Crystal; Symmetry; Method; Cell volume per atom [A^3/atom]; lab value
Nb2CoRh; C2/m; r²SCAN; 14.9; -
trigonal CrWCN; P3m1; MACE-MPA-0 (machine-learned potential); 9.3; -
In2Sb4Se4Te5; Cm; r2SCAN+D3(BJ)-ATM; 30.2; -
rhombohedral RbAu3Sn; R3m; SevenNet-0 (machine-learned potential); 29.6; -
Tl2HgBr4; C2/m; PET-MAD-S 1.6 (machine-learned potential); 34.8; -
monoclinic Be2Zn3SSe4; Cm; PET-MAD-S 1.6+D3(BJ) (machine-learned potential); 19.3; -
rhombohedral In2Ga2PSb3; R-3m; PBEsol; 23.5; -
Ge2Bi2S5; P-3m1; rVV10; 24.3; -
Hf2Zr2S7Se; Cm; rev-vdW-DF2; 22.6; -
trigonal NiCuSb2; P-3m1; PBEsol; 17.9; volume = 18.26 Å³/atom (diffraction)
monoclinic Mg4W3TeO16; C2; PET-OMat-S+D3(BJ) (machine-learned potential); 11.2; -
monoclinic Y6MgZn3Ga2; Cm; HSE06; 23.6; -
Fe3Ni5; Cmmm; r²SCAN; 11.0; -
cubic Mg6SiCTe2; Fm-3m; PET-OMAD-S (machine-learned potential); 21.0; -
tetragonal Mg3PtAu2; P4/mmm; PET-MAD-S 1.6 (machine-learned potential); 16.9; -
rhombohedral KYTe2; R-3m; PBEsol; 34.3; -